Computed values

Compound & Space group & System & Theory & Result & measured \\
\hline
BeGeSc & I4$_{1}$md & compare: elements & DFT-PBEsol & GGA-PBEsol atomic volume 15.29 A^3/atom; formation energy calculated with the PBEsol functional -0.626 eV atom⁻¹ & - \\
AuSiY & P6$_{3}$/mmc & compare: elements & DFT-PBEsol & GGA-PBEsol atomic volume 19.90 A^3/atom; formation energy calculated with the PBEsol functional -0.905 eV atom⁻¹ & AuSiY (P63mc): volume = 20.03 Å³/atom (diffraction) \\
Na$_{2}$O$_{7}$Si$_{3}$ & C2/c & compare: mixture & DFT-PBEsol & GGA-PBEsol atomic volume 10.20 A^3/atom; formation energy calculated with the PBEsol functional -2.593 eV atom⁻¹ & - \\
IrNiW & P2$_{1}$/m & compare: mixture & DFT-PBEsol & GGA-PBEsol atomic volume 13.36 A^3/atom; formation energy calculated with the PBEsol functional -0.232 eV atom⁻¹ & - \\
Ir2Si & Pnma & compare: mixture & DFT-PBEsol & GGA-PBEsol atomic volume 13.34 A^3/atom; formation energy calculated with the PBEsol functional -0.509 eV atom⁻¹ & - \\
InKO$_{2}$ & I$\bar{4}$2d & compare: structure & DFT-PBEsol & GGA-PBEsol atomic volume 17.79 A^3/atom; formation energy calculated with the PBEsol functional -1.547 eV atom⁻¹ & - \\
K$_{3}$N$_{3}$O & P4/mbm & compare: mixture & DFT-PBEsol & GGA-PBEsol atomic volume 20.60 A^3/atom; formation energy calculated with the PBEsol functional -0.559 eV atom⁻¹ & - \\
O$_{6}$Si$_{2}$Ti & C2 & compare: mixture & DFT-PBEsol & GGA-PBEsol atomic volume 14.69 A^3/atom; formation energy calculated with the PBEsol functional -2.897 eV atom⁻¹ & - \\
BBa$_{2}$C$_{3}$N$_{3}$ & Cm & compare: mixture & DFT-PBEsol & GGA-PBEsol atomic volume 17.95 A^3/atom; formation energy calculated with the PBEsol functional -0.336 eV atom⁻¹ & - \\
Mn$_{11}$O$_{24}$Si & P2 & compare: mixture & DFT-PBEsol & GGA-PBEsol atomic volume 8.79 A^3/atom; formation energy calculated with the PBEsol functional -1.802 eV atom⁻¹; maximum local magnetic moment (PBEsol) 2.23 μB & - \\
Be$_{2}$LiN$_{2}$Na & Aea2 & compare: mixture & DFT-PBEsol & GGA-PBEsol atomic volume 10.88 A^3/atom; formation energy calculated with the PBEsol functional -0.760 eV atom⁻¹ & - \\
BiGaO$_{3}$ & Cm & compare: mixture & DFT-PBEsol & GGA-PBEsol atomic volume 12.92 A^3/atom; formation energy calculated with the PBEsol functional -1.589 eV atom⁻¹ & - \\
TlLuSe2 & R-3m & compare: mixture & DFT-PBEsol & GGA-PBEsol atomic volume 26.77 A^3/atom; formation energy calculated with the PBEsol functional -1.306 eV atom⁻¹ & - \\
H$_{5}$MgTa$_{3}$ & Cm & compare: mixture & DFT-PBEsol & GGA-PBEsol atomic volume 9.31 A^3/atom; formation energy calculated with the PBEsol functional -0.238 eV atom⁻¹ & - \\
Nb2AlC MAX phase & P63/mmc & compare: mixture & DFT-PBEsol & GGA-PBEsol atomic volume 14.32 A^3/atom; formation energy calculated with the PBEsol functional -0.579 eV atom⁻¹ & - \\
Al$_{3}$Fe$_{4}$W & Im$\bar{3}$m & compare: mixture & DFT-PBEsol & GGA-PBEsol atomic volume 11.73 A^3/atom; formation energy calculated with the PBEsol functional -0.328 eV atom⁻¹; maximum local magnetic moment (PBEsol) 0.00 μB & - \\